Calculated properties

Within PBE, ordered Sc0.75Al0.25N [No. 166] (uniaxial [11-20] strain of -1%) is found to have a calculated E_gap of 0.25 eV.
Within PBEsol, NbSiC2 [No. 156] (P3m1 ordering, 25% unlike pairs) is found to have a calculated E_gap of 0.00 eV.
Within HSE06@PBE, CsZnBr3 [No. 194] is found to have a calculated E_gap of 4.54 eV.
Within SCAN, ordered Ga0.5Al0.5N [No. 156] (P3m1 ordering, 33% unlike pairs) is found to have a calculated E_gap of 3.30 eV.
NaMnO2 [P-1] (+0.5% uniaxial strain along [001]) was studied in HSE03, where its calculated E_gap equals 3.74 eV.
Within PBEsol, a two-dimensional crystal of GeP is found to have a calculated E_gap of 1.55 eV.
Mo2TiSe6 [No. 164] (at the lattice parameters of Hf2TiSe6) was studied in r2SCAN, where its calculated E_gap equals 0.00 eV.
Within GW (G₀W₀@PBE), HfSSe [No. 156] (ε_biax = +1% in the (0001) plane) is found to have a calculated E_gap of 1.45 eV.
Within r2SCAN+D3(BJ), wurtzite MgO [No. 186] ((10-10) biaxial strain, ε∥ = +2%, ε⊥ = 0) is found to have a calculated E_gap of 4.08 eV. In experiments on unstrained MgO (Fm-3m), the band gap is 7.8 eV.
Bi5SbSe4Te5 [No. 8] (ε_biax = +1.2% in the (001) plane) was studied in HSE06@PBE, where its calculated E_gap equals 0.26 eV.
A two-dimensional crystal of ordered W0.5Mo0.5Se2 was studied in GLLB-SC, where its calculated E_gap equals 2.16 eV.
niningerite (MgS) was studied in GW (G₀W₀@PBE), where its calculated E_gap equals 4.31 eV.
CdHg4S5 [I-4m2] was studied in revTPSS, where its calculated E_gap equals 0.00 eV.
Within HSE06@PBE, ordered Si0.5Ge2.5N4 [No. 6] ((001) biaxial strain, ε∥ = +1.6%, ε⊥ = 0) is found to have a calculated E_gap of 3.64 eV.
Within RPBE, ordered Cd0.5Mg0.5Te [No. 160] is found to have a calculated E_gap of 1.53 eV.
ordered Sc0.5Al0.5N [No. 156] was studied in PBE, where its calculated E_gap equals 3.29 eV.
Within PBEsol, Ba2TiPbO6 [No. 225] is found to have a calculated E_gap of 1.50 eV.
A sheet of VOCl was studied in WC, where its calculated E_gap equals 0.00 eV.
Within PBE, RuNiSnSi [Pmn21] (+2.4% biaxial strain in the (100) plane, other dimensions held) is found to have a calculated E_gap of 0.00 eV.
Within TPSS, LuGa2AlO6 [No. 8] is found to have a calculated E_gap of 2.96 eV.
Within HSE06@PBE, a two-dimensional crystal of W3S5Se is found to have a calculated E_gap of 2.34 eV.
HfWN2 [Ama2] was studied in PBE, where its calculated E_gap equals 0.00 eV.
La3NbO7 [No. 63] (ε_biax = +3% in the (001) plane) was studied in r2SCAN, where its calculated E_gap equals 3.38 eV. As measured, unstrained La3NbO7 (phase not stated) has a band gap of 3.9 eV (powder).
Within PBEsol, ScAg4 [No. 87] (under an applied pressure of 4 GPa) is found to have a calculated E_gap of 0.00 eV.
Within PBE0@PBE, rock-salt RbBr [Fm-3m] (-1% biaxial strain in the (001) plane) is found to have a calculated E_gap of 6.30 eV. Measurements on unstrained RbBr (rocksalt, Fm-3m) find a band gap of 7.4 eV.
BiSbTe3 [No. 160] (applied [11-20]–[1-100] shear of +3%) was studied in HSE03, where its calculated E_gap equals 0.21 eV.
PdNi6AuIn4 [No. 25] ((001) biaxial strain, ε∥ = +1.6%, ε⊥ = 0) was studied in PBE, where its calculated E_gap equals 0.00 eV.
Within LDA, alpha-quartz SiO2 [No. 154] is found to have a calculated E_gap of 5.74 eV. In experiments on it, the band gap is 9.0 eV (quartz, approximate).
WSTe [No. 186] was studied in HSE06@PBE, where its calculated E_gap equals 0.87 eV.
WHfS2Te2 [P-6m2] (on the lattice of WReS2Te2) was studied in rev-vdW-DF2, where its calculated E_gap equals 0.00 eV.
Within SCAN, TiAl3-type VPt3 (uniaxial [110] strain of -3%) is found to have a calculated E_gap of 0.00 eV.
Within HSE06@PBE, Nb2O5 [No. 25] is found to have a calculated E_gap of 3.25 eV. Experiment gives Nb2O5 (phase not stated) a band gap of 3.4 eV (n-type).